Experiment gives CoS2 (Pa-3) a saturation moment per atom of 0.283 μB (pyrite). DFT (LDA) gives pyrite CoS2 a net magnetization of 0.00 μ_B/atom.

revPBE predicts that KH3Se2O6 (Pbcn, No. 60) has a cell volume per atom of 17.5 Å³ per atom.

When TaKO3 (Pm-3m) is measured, the shear modulus is 124 GPa, the Young's modulus is 316 GPa, the Poisson's ratio is 0.27, the C11 is 431 GPa (cubic, single crystal, 298 K) and the C12 is 102.7 GPa (cubic perovskite, single crystal, Brillouin scattering). RPBE predicts that TaKO3 (Pm-3m, No. 221) has a shear modulus of a randomly oriented polycrystal of 118 GPa, an orientation-averaged Young's modulus of 289 GPa, an isotropic transverse contraction ratio of 0.225, an elastic modulus C11 of 384 GPa, an elastic modulus C12 of 71.3 GPa and an elastic modulus C13 of 71.3 GPa.

As measured, Bi4CsTe6 (C2/m) has a = 51.92, b = 4.402, c = 14.512 Å (single crystal, 293 K, single-crystal X-ray diffraction, on the paper's own axes). DFT-PBE predicts that Bi4CsTe6 (C2/m, No. 12) has a lattice constant a of 52.756 Å, a unit-cell edge length b of 4.462 Å, a length of lattice vector c of 14.726 Å and an angle between the a and c axes of 100.65 deg.

In the lab, PbS (Fm-3m) shows a formation enthalpy of -24 kcal/mol (galena, 298 K). rev-vdW-DF2 gives galena (PbS) (Fm-3m) a heat of formation of -0.60 eV atom⁻¹.

Measurements on LuB2 (P6/mmm) find a volume of 11.26 Å³/atom (diffraction). rev-vdW-DF2 gives AlB2-type LuB2 a cell volume per atom of 11.1 Å³ per atom.

Measurements on Nb3Sn (Pm-3n) find a bulk modulus of 154 GPa (300 K). DFT-PBEsol predicts that A15 Nb3Sn (Pm-3n) has a bulk modulus B of 178 GPa.

Experiment gives Fe7C3 (hexagonal, ferromagnetic, P63mc) a bulk modulus of 201 GPa (300 K, powder XRD in diamond-anvil cell and multi-anvil press). HSE06, Reuss's bound, as under hydrostatic pressure predicts that Fe7C3 (Pnma, No. 62) (remark: it relaxed far from the starting structure) has a bulk modulus B of 138 GPa.

r2SCAN+D4 gives Ca3ZrSi2O9 (P21/c) a heat of formation of -3.44 eV atom⁻¹.

LAK gives D8₈ Mn5Si3 a net magnetization of 1.85 μ_B/atom.

Measurements on Y2O3 (Ia-3) find a C44 of 74.6 GPa (cubic). revPBE+D3 gives C-type Y2O3 an elastic modulus C33 of 209 GPa, an elastic modulus C44 of 69.2 GPa and an elastic modulus C66 of 69.2 GPa.

Measurements on Cr2Nb (Fd-3m) find a bulk modulus of 229.4 GPa (experiment quoted from Chu et al. 1995). r2SCAN+D3 gives cubic Laves phase Cr2Nb a bulk modulus B of 250 GPa.

optB86b-vdW gives cyanospinel K2HgC4N4 an elastic modulus C33 of 21.9 GPa, an elastic modulus C44 of 1.6 GPa and an elastic modulus C66 of 1.6 GPa.

DFT-HSE06 gives full-Heusler VRu2Ge (remark: in its own antiferromagnetic order) a net magnetization of 0.00 μ_B/atom.

In the lab, Bi4Si3O12 (I-43d) shows a static permittivity of 13.3 (ceramic, at 15 GHz, tape sintered at 900 C). r2SCAN+rVV10 predicts that Bi4Si3O12 (I-43d, No. 220) has a static εr of 15.8.

When CeRu4P12 (Im-3) is measured, the band gap is 0.08 eV (filled skutterudite, NMR). OFR2 predicts that CeRu4P12 (Im-3) has a computed Eg (direct) of 0.23 eV.